Computed values

monoclinic NiCo<sub>2</sub>Pd<sub>3</sub>Si<sub>3</sub> (Pm, monoclinic) (on the lattice of Pd3Pt2NiSi3) was studied in LDA, where its computed electronic band gap equals 0.00 eV.

Within GGA-PBE, cubic potassium (Im-3m, cubic) is found to have an average DOS within approximately ±0.2 eV of the Fermi level of 0.738 states/eV per atom, an average electron speed at the Fermi level of 8.365 10⁵ m/s, an arithmetic mean of the Voigt and Reuss shear moduli of 1.29 GPa, a Hill Young's modulus E<sub>H</sub> of 3.47 GPa and a C44 of 2.84 GPa. When K (Im-3m) is measured, the shear modulus is 1.3 GPa (bcc), the Young's modulus is 3.4 GPa and the C44 is 1.9 GPa (cubic, single crystal, 298 K, adiabatic).

tetragonal ZnSnS<sub>2</sub> (P4mm, tetragonal) was studied in rev-vdW-DF2, where its lowest zone-center optical phonon frequency (negative if imaginary) equals 63.02 cm-1.

cubic MgCaGe (F-43m, cubic) (-1% biaxial strain in the (111) plane) was studied in GGA-PBEsol, where its lowest zone-center optical phonon frequency (negative if imaginary) equals 206.4 cm-1.

rhombohedral ZnMgO<sub>2</sub> (R-3m, rhombohedral) (-1.5% uniaxial strain along [0001]) was studied in HSE06@PBE, where its computed lowest direct bandgap equals 4.943 eV. In experiments on ZnMgO2 (alloy, P63mc), the band gap is 4.5 eV (film).

Within MACE-MPA-0+D3(BJ) (machine-learned potential), TiF2Br2 (Cmmm) (+1.6% biaxial strain in the (010) plane) is found to have an E<sub>strain</sub> of 5.422 meV per atom and a mean in-plane normal stress in the tension-positive convention of 2.086 GPa.

rhombohedral Sn<sub>2</sub>Cu<sub>3</sub>Pd<sub>3</sub> (R3m, rhombohedral) was studied in GGA-PBEsol, where its cell volume per atom equals 14.9 Å³/atom.

Within HSE06@PBE, trigonal Sr<sub>2</sub>BaO<sub>3</sub> (P-3m1, trigonal) (-3% uniaxial strain along [0001]) is found to have a computed lowest direct bandgap of 4.279 eV.

antifluorite Li2S (Fm-3m) (-2% biaxial strain in the (001) plane) was studied in LDA, where its computed electronic band gap equals 3.05 eV.

Within LDA, orthorhombic PdMg<sub>6</sub>Sb (Amm2, orthorhombic) (remark: doubtful: it includes the strain energy of another functional's geometry) is found to have a ΔH<sub>f</sub> of -0.20 eV per atom.

tetragonal VGeSi (I4mm, tetragonal) was studied in SevenNet-0 (machine-learned potential) (remark: without LO-TO splitting), where its highest optical phonon frequency at Γ equals 293 cm-1.

Within PBE+U, Eu2MgMoO6 (Fm-3m) is found to have a magnetization M of 1.40 μ_B/atom.